DFT results

AgNO3 in C2/c; r2SCAN+rVV10; volume per atom: 11.9 Å3/atom [measured: AgNO3 (Pbca): volume = 12.97 Å³/atom (diffraction)]
Sc3Zr2S4 in P-3m1; r²SCAN; volume per atom: 18.6 Å3/atom
Al$_{3}$CuPd$_{2}$ in #164; r²SCAN; volume per atom: 13.8 Å3/atom
BeAlF5 in Cc; r2SCAN+rVV10; volume per atom: 10.5 Å3/atom
CuScSi in #189; r²SCAN; volume per atom: 15.4 Å3/atom
Ca3Cu2S2F4 in R-3m; optB86b-vdW; volume per atom: 15.1 Å3/atom
SnAgY in #186; r²SCAN; volume per atom: 23.8 Å3/atom
RbCa2InCl6 in P21/m; HSE06+D3; volume per atom: 27.7 Å3/atom
BiNaSe$_{2}$ in #166; r²SCAN; volume per atom: 26.9 Å3/atom
CsGe$_{2}$I$_{5}$ in #35; vdW-DF-cx; volume per atom: 39.0 Å3/atom
PtK$_{2}$ in #225; r2SCAN+rVV10; volume per atom: 34.8 Å3/atom
Li2PbF4 in I422; r²SCAN; volume per atom: 12.9 Å3/atom
BiPtTe in P213; r²SCAN; volume per atom: 25.3 Å3/atom
NaCs$_{4}$I$_{3}$ in #221; r²SCAN; volume per atom: 63.2 Å3/atom
Os$_{3}$ReNb$_{4}$ in #229; PBE0; volume per atom: 15.8 Å3/atom
KSbSe$_{2}$ in #166; r²SCAN; volume per atom: 29.4 Å3/atom [measured: KSbSe2 (P-1): volume = 30.48 Å³/atom (diffraction)]
CaSbO$_{2}$I in #11; r2SCAN+rVV10; volume per atom: 21.8 Å3/atom
ordered Ta$_{0.5}$Nb$_{0.5}$B$_{2}$ in #71; r²SCAN; volume per atom: 9.2 Å3/atom
Cu$_{4}$Li$_{3}$S$_{4}$ in #10; r2SCAN+rVV10; volume per atom: 14.8 Å3/atom
Cs2KAsCl6 in Fm-3m; r2SCAN+rVV10; volume per atom: 31.6 Å3/atom
rubidium tetrafluoroborate in #121; r2SCAN+rVV10; volume per atom: 17.0 Å3/atom [measured: RbBF4 (Pnma): volume = 15.61 Å³/atom (diffraction)]
Ga$_{3}$PdSr$_{2}$ in #187; GGA-PBEsol; volume per atom: 24.4 Å3/atom
TiLi$_{2}$S$_{3}$ in #12; r2SCAN+rVV10; volume per atom: 16.2 Å3/atom
Ti2Mn3PtC in P4/mmm; r²SCAN; volume per atom: 13.5 Å3/atom
RbZrSF3 in Pmma; r2SCAN+rVV10; volume per atom: 18.4 Å3/atom
BeGeN$_{2}$ in #26; r²SCAN; volume per atom: 9.2 Å3/atom
K$_{2}$Rb$_{2}$I in #129; r2SCAN+rVV10; volume per atom: 68.2 Å3/atom
Y$_{2}$C$_{2}$HCl in #8; r2SCAN+rVV10; volume per atom: 16.2 Å3/atom
CuPtSi in #62; r²SCAN; volume per atom: 14.4 Å3/atom
WPtO$_{4}$ in #35; r2SCAN+rVV10; volume per atom: 13.9 Å3/atom
PtZnF$_{6}$ in #148; r²SCAN; volume per atom: 12.3 Å3/atom [measured: volume = 12.37 Å³/atom (diffraction)]
GaYGeO$_{5}$ in #55; r²SCAN; volume per atom: 11.0 Å3/atom